First-principles data

## WC-type NbN (space group P-6m2)
TM results
atomic volume: 10.8 Å3/atom
experiment: volume 10.44 Å³/atom (diffraction)

## intermetallic CaYIr$_{2}$Al (space group #5)
DFT-r2SCAN results
atomic volume: 20.2 Å3/atom

## Ba2Rh2Si3Ge3 (space group C2), -1.5% uniaxial strain along [001]
DFT-PBEsol results
atomic volume: 19.6 Å3/atom

## calcium copper arsenide CaCuAs (space group #194)
PET-OMat-S (machine-learned potential) results
atomic volume: 20.2 Å3/atom

## indium gallium sulfide In$_{5}$GaS$_{8}$ (space group #82), pressurized to 2 GPa
r2SCAN+SOC results
atomic volume: 22.4 Å3/atom

## In$_{4}$SSe$_{3}$Te$_{2}$ (space group #160)
HSE06+D3(BJ) results
atomic volume: 25.3 Å3/atom

## tantalum vanadium nitride TaVN (space group #164)
LAK results
atomic volume: 12.3 Å3/atom

## In$_{3}$PAsSb (space group #20)
DFT-PBEsol results
atomic volume: 29.1 Å3/atom

## intermetallic Pd$_{2}$CuZn (space group #2)
DFT-r2SCAN results
atomic volume: 13.8 Å3/atom

## Li2BaMg2Ge2 (space group R-3m)
DFT-HSE06 results
atomic volume: 22.8 Å3/atom
experiment: volume 22.88 Å³/atom (298 K, diffraction)

## silver zinc fluoride Ag$_{2}$ZnF$_{4}$ (space group #82)
SevenNet-0 (machine-learned potential) results
atomic volume: 21.5 Å3/atom

## Na4CsI5 (space group Immm)
DFT-HSE06 results
atomic volume: 39.9 Å3/atom

## hafnium tin oxide HfSnO$_{4}$ (space group #119)
revTPSS results
atomic volume: 14.1 Å3/atom

## hafnium gallium nitride Hf$_{2}$GaN (space group #194), uniaxial [1$\bar{1}$00] strain of +0.5%
HISS results
atomic volume: 15.3 Å3/atom

## intermetallic Nb$_{4}$CoIr$_{3}$ (space group #139)
DFT-PBEsol results
atomic volume: 15.2 Å3/atom

## hafnium titanium telluride Hf$_{2}$TiTe$_{6}$ (space group #164)
BEEF-vdW results
atomic volume: 31.0 Å3/atom

## barium strontium oxide Ba$_{2}$SrO$_{3}$ (space group #63), pressurized to 6 GPa
DFT-PBEsol results
atomic volume: 17.5 Å3/atom

## intermetallic PdAu (space group #8)
PET-MAD-S 1.6 (machine-learned potential) results
atomic volume: 16.4 Å3/atom

## Mo3S3Se2Te (space group Cm), -0.75% biaxial strain in the (001) plane
rVV10 results
atomic volume: 20.6 Å3/atom

## ZnMgSSe (space group #160)
DFT-r2SCAN results
atomic volume: 22.7 Å3/atom

## aluminum monophosphide (space group #136)
DFT-PBEsol results
atomic volume: 21.4 Å3/atom

## eta-Sn$_{4}$Au (space group #68), (010)-plane biaxial strain: -1.6%
AM05 results
atomic volume: 25.0 Å3/atom
experiment: unstrained Sn4Au (Aea2): volume 24.84 Å³/atom (diffraction)

## TlMgZnBO3Br2 (space group R3)
DFT-r2SCAN results
atomic volume: 23.2 Å3/atom

## intermetallic Hf$_{2}$Ni$_{2}$Sn (space group #65)
DFT-PBEsol results
atomic volume: 16.9 Å3/atom